| compound | space group | system | theory | isotropic aggregate VS [km/s] | Debye temperature derived from elastic moduli [K] | experiment |
|---|---|---|---|---|---|---|
| ZnHgSe2 | #115 | - | DFT-PBEsol | 1.686 | 191.6 | - |
| Cd4TeS3 | #215 | - | DFT-PBEsol | 1.771 | 198.2 | - |
| CsKBr2 | P4/mmm | - | DFT-PBEsol | 1.405 | 134.3 | - |
| GaAlP2 | #156 | under biaxial strain of -1% in the (0001) plane | DFT-PBEsol | 3.821 | 466.8 | - |
| TiSiC2 | #156 | uniaxial strain ε = +2% along [1-100] | DFT-PBEsol | 4.620 | 680.5 | - |
| Lu3TiN4 | #221 | - | DFT-PBEsol | 3.919 | 560.5 | - |
| B2NP | #156 | shear strain of +5.4% between the [11-20] and [1-100] directions | DFT-PBEsol | 7.416 | 1183 | - |
| ZnCd3Se4 | #8 | - | Stillinger-Weber (force field) | 2.364 | 263.1 | - |
| InB3P4 | I-42m | - | DFT-PBEsol | 4.887 | 662.0 | - |
| LaSc3As4 | Pm-3m | - | DFT-PBEsol | 3.033 | 355.9 | - |
| In4P3As | #121 | - | DFT (LDA) | 2.530 | 286.5 | - |
| CuAu-ordered InGaP2 | - | - | DFT-PBEsol | 2.992 | 350.5 | - |
| K3NaMg4Sb4 | #107 | - | DFT-PBEsol | 2.102 | 222.8 | - |
| AlWC2 | #187 | - | DFT-PBEsol | 3.445 | 509.7 | - |
| InGaN2 | #166 | uniaxial strain ε = +1% along [0001] | DFT-PBEsol | 3.408 | 509.2 | - |
| HfZrC2 | #123 | - | PET-OMAD-S (machine-learned potential) | 3.884 | 552.1 | - |
| Li8SeO3 | #221 | - | DFT-PBE | 3.496 | 528.0 | - |
| VPd2 | #71 | - | DFT-PBEsol | 2.956 | 410.2 | - |
| GaBPSb | #156 | - | DFT-PBEsol | 3.575 | 441.0 | - |
| ZnHgTe2 | P-4m2 | - | PET-OMAD-S (machine-learned potential) | 1.542 | 163.8 | - |
| NaInSe2 | #166 | under biaxial strain of -1.2% in the (0001) plane | DFT-PBEsol | 2.251 | 260.5 | - |
| TaV2B6 | #166 | - | PET-OMAD-S (machine-learned potential) | 5.232 | 851.0 | - |
| Mg8SnSi3 | #221 | - | PET-OMAD-S (machine-learned potential) | 3.783 | 443.5 | - |
| Cu4ICl3 | #215 | - | PET-OMAD-S (machine-learned potential) | 1.542 | 190.6 | - |
| wurtzite zinc(II) sulfide | #186 | uniaxial strain ε = +0.5% along [0001] | DFT-PBEsol | 2.841 | 353.2 | unstrained ZnS (F-43m): transverse speed of sound = 2.776 km/s (295 K, Voigt-Reuss-Hill average of measured elastic constants), Debye temperature = 339 K (calorimetric, low-temperature heat capacity) |
| RuOs3Al4 | #229 | - | PET-OMAD-S (machine-learned potential) | 2.989 | 418.8 | - |
| Ba3SrTe4 | Pm-3m | - | DFT-PBEsol | 1.893 | 182.4 | - |
| B3SbAs2 | #44 | - | PET-OMAD-S (machine-learned potential) | 3.997 | 533.7 | - |
| MgZn2O3 | P3m1 | +1.5% uniaxial strain along [0001] | DFT-PBEsol | 2.961 | 434.9 | - |
| Rb2BrCl | #123 | - | DFT-PBEsol | 1.551 | 153.5 | - |
| K4ZnAsP | #160 | - | PET-OMAD-S (machine-learned potential) | 1.800 | 184.3 | - |
| RbKH2 | #123 | - | DFT-PBE | 2.134 | 238.3 | - |